Computed values

formula	space group	system	theory	remark	result	measured
TmCrB4	Pbam	-	r²SCAN	-	volume per atom 10 Å³ per atom	-
Ca3Au2Bi2	Cmmm	(151) slab	GGA-PBEsol	-	E_surf 0.7 J/m2	-
TaNb2Mo2	I4/mmm	-	r2SCAN, with independent particles	-	Im(ñ) of the film at 193 nm 3.07; 193 nm refractive index (RI) of the film 1.01; thickness for OD 3 at 193 nm 36 nm	-
Ba4Zr3TiO12	P4/mmm	-	G0W0@r2SCAN	or more	m_e* (G0W0, heaviest direction) 50 m₀	-
MgSi2	P4332	-	r²SCAN	-	formation energy from the elements 0.2 eV per atom	-
Na2Zr(OH)6	R3	-	r2SCAN, of the electrons alone, at long wavelengths	-	birefringence magnitude 0.037; refraction index 1.644	-
HCl	Cmc21	-	rev-vdW-DF2	-	volume per atom 19 Å³ per atom	volume = 19.77 Å³/atom (diffraction)
ZnWN2	P63/mmc	-	r²SCAN	-	BTE-calculated LTC along the a axis at 300 K using r2SCAN 22.28 W/(m K); lattice thermal cond. κ_latt ∥ b (T = 300 K, r2SCAN, Boltzmann eq.) 22.28 W/(m K); lattice thermal conductivity κ_L in the c direction at 300 K from the phonon BTE with the r2SCAN functional 6.91 W/(m K); phonon mean free path at which the normalized cumulative κ_L reaches 0.5 (BTE with r2SCAN, T = 300 K) 20.3 nm; κ_L (avg., isotopically pure, 300 K, r2SCAN-BTE) 18.24 W/(m K); four-phonon contribution to the total scattering rate of heat-carrying phonons at 300 K (BTE, r2SCAN) 20.3 %	-
Ir3Se8	R-3	-	r2SCAN, from the optical spectrum	-	plasma frequency of the conduction electrons 2.30 eV	-
NaZnAsO4	P63	-	r2SCANh	-	static dielectric constant ε_0 7	-
Th2AsN2	P-3m1	-	r²SCAN	-	plasma energy ħω_p (r2SCAN) 2.56 eV; line resistivity at 8 nm linewidth and 300 K (square cross-section, r2SCAN) 203.0 uOhm cm; resistivity due to phonon scattering at 77 K, calculated with Ziman's formula 51.95 uOhm cm; Drude relaxation time at 300 K (r2SCAN) 3.3 fs; r2SCAN phonon-limited TCR at 300 K 0.342 % per K; r2SCAN electrical resistivity anisotropy ratio (max/min) 2.53	-
GaAsS3	Cmc21	-	r2SCAN with the gap of HSE06, with independent particles	-	maximum principal long-wavelength index of refraction 3.49; E_0 (Wemple-DiDomenico model) 3.9 eV	-